How well do first-principles methods describe Sr3Al2Sn2 (Immm)?

### Volume
| source | value | notes |
|---|---|---|
| DFT (r2SCAN) | 31.92 Å³/atom | calculated |
| MACE-MPA-0 (machine-learned potential) | 31.63 Å³/atom | calculated |
| PET-OMat-S (machine-learned potential) | 32.13 Å³/atom | calculated |
| r2SCAN+rVV10 | 31.51 Å³/atom | calculated |
| DFT-PBEsol | 30.83 Å³/atom | calculated |
| DFT-PBE | 32.15 Å³/atom | calculated |
| measured | 31.21 Å³/atom | diffraction |